BaCuCrS3 [P21/m] by r2SCAN meta-GGA -> ρ 4.708 g/cm³, average nearest-neighbour interatomic distance 2.478 Å, lattice constant a 7.805 Å, b-axis length 3.808 Å, cell length c 8.749 Å, angle between the a and c axes of the conventional cell 108.7 °
Sc₆IrCo₅ [Cmmm, no. 65], (010) slab, 19.7 Å slab by r2SCAN meta-GGA (remark: doubtful) -> spin polarization ratio near the Fermi energy -10.09 %
V₂Mn₃CoSi₂ [R3m, no. 160], point defect Ni_Co, 1 out of 4 by r2SCAN meta-GGA -> density of states within about 0.4 eV of the Fermi energy 0.474 states/eV per atom
NbSi₄C₅ [P3m1, no. 156] by DFT (PBEsol) -> density of states within about 0.4 eV of the Fermi energy 0.238 states/eV per atom
TiPdSi [Pnma], (010) surface, 7.5 Å film by HSE06 hybrid DFT -> WF 4.45 eV
TiNb₅Al₂C₄ [P3̄m1, no. 164], neutral point defect Al_C (next to 6 Nb), periodic cell with 48 atoms by DFT (PBEsol) -> density of states within about 0.4 eV of the Fermi energy 0.303 states/eV per atom
L12 CrPd₃ [Pm3̄m, no. 221], neutral point defect Hᵢ, supercell of 32 atoms, under chromium-rich conditions by MACE-MPA-0 (machine-learned potential) -> energy of formation -0.16 eV
LiBa₂CuP₂ [P6̄m2, no. 187], (112̄0) slab, 10.7 Å slab by SevenNet-l3i5 (machine-learned potential) -> surface energy 0.60 J m⁻²
Bi₈Te₃ [C2/m, no. 12], point defect Sn_Bi (site 4 of 4), 1 out of 24 by r2SCAN+rVV10 -> lattice constant a 7.759 Å, b-axis length 4.442 Å, cell length c 22.39 Å, mean dopant-site bond length (CN = 3) 2.986 Å, relative change in volume per atom -0.224 %
Ag₆Al [C2/m, no. 12] by DFT (PBEsol) -> K0 119 GPa
InB₂P₂As [P3m1, no. 156], (112̄0) slab, 7.0 Å slab by DFT-LDA -> E_vac − E_VBM 5.21 eV
SrAlGaS₄ [I222, no. 23] by PET-OMat-S (machine-learned potential) -> polycrystalline transverse sound velocity 2.608 km/s, elastic-constant Debye temperature TD 298.4 K
Ba₂Pd₄GaSb₃ [P4̄m2, no. 115], neutral point defect V_Sb (4-fold site), periodic cell with 30 atoms by MVS -> density of states within about 0.4 eV of the Fermi energy 0.565 states/eV per atom
CsCo₃O₆ [C2/m, no. 12], (010) slab, 8.4 Å slab by DFT (PBEsol) -> E_vac − E_VBM 5.39 eV
La2Cr2CSi2 [I4/mmm], Sb substituting for Si, 10% Sb by PBEsol+DMFT -> largest paramagnetic-state d-shell local moment at long times 0.687 Bohr magnetons, largest instantaneous d-electron local moment 2.029 Bohr magnetons
BaSnS₃ [Pnma, no. 62] by r2SCAN meta-GGA (remark: doubtful: it includes the strain energy of another functional's geometry) -> formation enthalpy -1.28 eV atom⁻¹
L12 titanium trialuminide [Pm3̄m, no. 221], point defect Ni_Al, 1 out of 24 by r2SCAN+rVV10 -> density of states within about 0.4 eV of the Fermi energy 0.457 states/eV per atom
La₂NiGa₆ [Fm3̄m, no. 225] by r2SCAN meta-GGA -> lattice constant a 8.913 Å, ρ 7.080 g/cm³, average nearest-neighbour interatomic distance 2.650 Å, shortest nearest-neighbor distance 2.504 Å
Sc3HfAl8 [P3m1] by DFT (PBEsol) -> density of states within about 0.4 eV of the Fermi energy 0.530 states/eV per atom
In₇P₄Sb₃ [P1, no. 1], neutral point defect V_P (site 4 of 4), 28-atom supercell, referenced to the pure elements by r2SCAN meta-GGA -> energy of formation 2.54 eV
Ag₂Sn, (100)-cut slab, slab thickness of about 7 Å by N12 -> theoretical band gap Eg 0.00 eV
AgGaOS [P21/c], (001) surface, 8.7 Å film by HISS -> electron affinity 3.90 eV
YAlCO [P6₃mc, no. 186], (112̄0) slab, 8.6 Å slab by N12-SX -> theoretical minimum direct band gap 2.066 eV
AgInP₂Se₆ [P3̄1c, no. 163], 2D form, 4 monolayers by HSE06+D3 -> average nearest-neighbour interatomic distance 2.310 Å, thickness excluding van der Waals radii 23.80 Å, mean interlayer distance 6.755 Å
ZnGeAs2 [P-4m2], In substituting for Ge, 1 in 8 by r2SCAN meta-GGA (remark: doubtful) -> density of states within about 0.4 eV of the Fermi energy 0.206 states/eV per atom
CaIrSn [P4/nmm, no. 129], (100) slab, 8.8 Å slab by DFT-LDA -> density of states within about 0.2 eV of the Fermi energy 0.452 states/eV per atom
Ti3W2Zn, (110) film, about 9 Å thick by r2SCAN meta-GGA -> WF 4.74 eV
Hf₄ZrS₄Se₆, 2D form by HISS -> theoretical max. energy gap near EF 1.831 eV, theoretical HOMO-LUMO energy gap ΔEHL 1.831 eV
CrSnO₂ [P6₃/mmc, no. 194], point defect Bi_Sn, 1 out of 8 by HSE12s -> net spin magnetic moment per cell 23.8 Bohr magnetons, largest local magnetic moment (spin contribution) 2.698 Bohr magnetons
TaNb₃Mo [P1̄, no. 2], (100) slab, 10.3 Å slab by optPBE-vdW (remark: doubtful: it includes the strain energy of another functional's geometry) -> surface energy 2.59 J m⁻²
orthorhombic zinc silicon nitride, point defect Pd_Si, 1 out of 8 by HSE06 hybrid DFT -> lattice constant a 5.324 Å, b-axis length 6.274 Å, cell length c 5.071 Å, mean dopant-site bond length (CN = 4) 1.997 Å, relative change in volume per atom 2.827 %
chalcopyrite zinc germanium dinitride by MACE-MPA-0 (machine-learned potential) -> cell volume per atom 11.8 Å^3/atom [observed: ZnGeN2 (Pna21): volume = 11.40 Å³/atom (diffraction)]